First-principles data

| Formula | Space group | experiment | Method | Volume [Å³ per atom] |
|---|---|---|---|---|
| InS (indium monosulfide) | R3m, rhombohedral | InS (Pnnm): volume = 23.29 Å³/atom (diffraction) | r2SCAN+rVV10 | 26.3 |